DFT results

Calculations on α-titanium (No. 194) (+1.6% biaxial strain in the (0001) plane) with DFT (PBEsol) yield a cell volume per atom of 17.0 Å^3/atom. In experiments on unstrained Ti (P63/mmc), the volume is 17.66 Å³/atom (diffraction).
Calculations on Mg3CdSnSiO8 (No. 160) with MACE-MPA-0 (machine-learned potential) yield a bulk modulus B_0 of 150 GPa.
Calculations on Ni3Fe (No. 59) with DFT (PBEsol) yield a longest Fe–neighbour distance in the first coordination sphere of 2.473 angstrom.
Calculations on HfZr2CN2 (No. 12) (-0.5% biaxial strain in the (001) plane) with DFT (PBEsol) yield a cell parameter a of 16.71 angstrom, a b lattice parameter of 3.220 angstrom, a lattice parameter c of 5.622 angstrom, a density of 9.332 g/cm³, an average distance from each atom to its closest neighbor of 2.261 angstrom and a smallest first-neighbour distance of hafnium of 2.243 angstrom.
Calculations on ordered Si0.5Ge0.5 (No. 156) with GFN1-xTB (tight binding) yield a θ_D from elastic constants of 376.8 K.
Calculations on SnGeBi4Se8 (No. 12) with GFN1-xTB (tight binding) yield a lowest zone-center optical phonon frequency (negative if imaginary) of -183.2 cm^-1.
With DFT (PBE), we obtain for NaPb2Se6I (No. 225) a density of states within about 0.2 eV of the Fermi energy of 0.742 states/eV per atom.
Calculations on BaScGeH (No. 187) with DFT (PBE) (remark: without LO-TO splitting) yield an ω_max(Γ) of 739 cm^-1.